Computed values

With r2SCAN meta-GGA, we obtain for MoTaN2 (R-3m, rhombohedral) an average volume per atom of 10 Å³/atom.

With MACE-MPA-0 (machine-learned potential), we obtain for Co3Ni3P2As4 (Cm) (+0.8% biaxial strain in the (010) plane) an average volume per atom of 14 Å³/atom.

Calculations on ScErC4 (Pmmm, orthorhombic) with DFT (PBEsol) yield an average volume per atom of 10 Å³/atom.

Calculations on γ′-AlPt3 (under uniaxial strain of +3% in the [110] direction) with DFT (PBEsol) yield an average volume per atom of 15 Å³/atom.

Calculations on Ti2CN (R-3m) (+4.5% uniaxial strain along [1-100]) with DFT (PBE) yield an average volume per atom of 10 Å³/atom.

With DFT (PBEsol), we obtain for AlTlNi6N2 (P4/mmm, tetragonal) (biaxially strained by +2.25% in the (001) plane) an average volume per atom of 11 Å³/atom.

Calculations on Ga2Rh5As (Pbam, orthorhombic) (biaxially strained by +1% in the (100) plane) with DFT (PBEsol) yield an average volume per atom of 14 Å³/atom.

With PBE+D3(BJ), we obtain for rhombohedral Sb2Se3 (R-3m) an average volume per atom of 26 Å³/atom. Experiment gives Sb2Se3 (Pnma) a volume of 27.09 Å³/atom (diffraction).

With DFT (PBE), we obtain for Pb4IrPd3La2 (P4mm, tetragonal) an average volume per atom of 25 Å³/atom.

Calculations on In10Rh2ZrCa (Pmmm, orthorhombic) with PET-MAD-S 1.6 (machine-learned potential) yield an average volume per atom of 22 Å³/atom.

Calculations on CdAg2 (I4/mmm, tetragonal) (biaxially strained by -0.75% in the (001) plane) with vdW-DF-cx yield an average volume per atom of 18 Å³/atom.

With GFN1-xTB (tight binding), we obtain for Ga4P3Sb (Amm2, orthorhombic) an average volume per atom of 24 Å³/atom.

Calculations on AlW2N (P63/mmc, hexagonal) (biaxially strained by -1% in the (11-20) plane) with DFT (PBE) yield an average volume per atom of 13 Å³/atom.

With PET-OMat-S (machine-learned potential), we obtain for Ge3C (P63mc, hexagonal) an average volume per atom of 18 Å³/atom.

With DFT (PBEsol), we obtain for Ru9Mo (P-6m2, hexagonal) an average volume per atom of 14 Å³/atom.

Calculations on Co6WNb (P-6m2, hexagonal) with MACE-MPA-0 (machine-learned potential) yield an average volume per atom of 12 Å³/atom.

With SevenNet-l3i5 (machine-learned potential), we obtain for RuTiO3 (R3c, rhombohedral) an average volume per atom of 10 Å³/atom.

Calculations on rock-salt CsBr (Fm-3m) with WC yield an average volume per atom of 47 Å³/atom.

Calculations on Al5PAs3Sb (Imm2, orthorhombic) (biaxially strained by +1.2% in the (001) plane) with PET-OMat-S (machine-learned potential) yield an average volume per atom of 24 Å³/atom.

With CHGNet 0.3.0 (machine-learned potential), we obtain for CeO2 (P42/mnm, tetragonal) an average volume per atom of 16 Å³/atom. As measured, CeO2 (Fm-3m) has a volume of 13.18 Å³/atom (298 K, diffraction).

With PET-OMat-S (machine-learned potential), we obtain for RbFeTe2 (C2/c) (-0.75% biaxial strain in the (100) plane) an average volume per atom of 36 Å³/atom.

With DFT (PBE), we obtain for AgLiF2 (P4/mmm, tetragonal) an average volume per atom of 14 Å³/atom.

Calculations on Al2PAs (Cm, monoclinic) with AM05 yield an average volume per atom of 22 Å³/atom.

Calculations on AuNiMn2Sb2 (R3m, rhombohedral) (biaxially strained by +0.5% in the (0001) plane) with DFT (PBE) yield an average volume per atom of 20 Å³/atom.